First-principles data

monoclinic AlSbP₂Cl₂ (P2/m) | SevenNet-l3i5 (machine-learned potential) (remark: doubtful: it relaxed to a cell whose proportions differ from the given one's by over 8%) | volume 21.7 Å³/atom
monoclinic RuCoNiGe₆ (C2) | PBEsol | volume 15.4 Å³/atom
rhombohedral Ni₂SbVO₆ (R3) | PBE+U | volume 10.8 Å³/atom
orthorhombic ordered Sn₀.₂₅Ge₀.₅Si₀.₂₅O₂ (Pmmm) | rigid-ion Morse (force field) | volume 9.8 Å³/atom
hexagonal ScAl₃C₃ (P6₃/mmc) | r²SCAN | volume 11.6 Å³/atom; vs observed: volume 11.68 Å³/atom (diffraction)
orthorhombic ordered Mg₀.₇₅Zn₀.₂₅F₂ (Pmmm) | PBEsol | volume 11.1 Å³/atom
tetragonal ordered Sc₀.₂₅In₀.₂₅Al₀.₅N (I4̄), (001) in-plane biaxial strain of +2% | MACE-MPA-0 (machine-learned potential) | volume 12.8 Å³/atom
trigonal GaAlNAs (P3m1), (0001) in-plane biaxial strain of -3% | PBEsol | volume 15.4 Å³/atom
tetragonal YSc₂In₂N₅ (I4/mmm) | SevenNet-l3i5 (machine-learned potential) | volume 12.9 Å³/atom
tetragonal Sr₂HfPbO₆ (P4/mmm) | PBE | volume 14.9 Å³/atom
TiO2 (P6222) | PBEsol | volume 19.7 Å³/atom; vs observed: TiO2 (P42/mnm): volume 10.39 Å³/atom (diffraction)
B6N5P (Cm) | rev-vdW-DF2 | volume 10.9 Å³/atom
tetragonal CaCuS₂ (P4/mmm) | r²SCAN | volume 19.9 Å³/atom
monoclinic ordered AlP₀.₂₅As₀.₇₅ (Cm) | r²SCAN | volume 22.3 Å³/atom
Hf2ZrN2 (R-3m), +2.4% biaxial strain in the (10-10) plane | PET-OMAD-S (machine-learned potential) | volume 14.2 Å³/atom
monoclinic MgSnGe₂Sb₄ (Cm), +3% [010] uniaxial strain | LDA | volume 25.5 Å³/atom
NiAs-type TiTe (P63/mmc) | PBEsol | volume 20.4 Å³/atom; vs observed: volume 20.34 Å³/atom (diffraction)
CuGe2ZrO5 (P3m1) | LDA | volume 13.7 Å³/atom
trigonal Fe₂PdNi (P3m1) | PBEsol | volume 12.1 Å³/atom
GaAl2AsSb2 (Cm) | MACE-MPA-0 (machine-learned potential) | volume 27.5 Å³/atom
rhombohedral Cd₂WGeO₆ (R3) | PET-OMat-S (machine-learned potential) | volume 14.2 Å³/atom
BaFe4Sb12 (Im-3) | PET-OMat-S (machine-learned potential) | volume 23.2 Å³/atom
hexagonal HfMo₂N₃ (P6̄m2), (101̄0) in-plane biaxial strain of +1.5% | PET-OMat-S (machine-learned potential) | volume 10.9 Å³/atom
orthorhombic AgAl₃ (Cmmm), -0.8% [010] uniaxial strain | PBEsol | volume 16.2 Å³/atom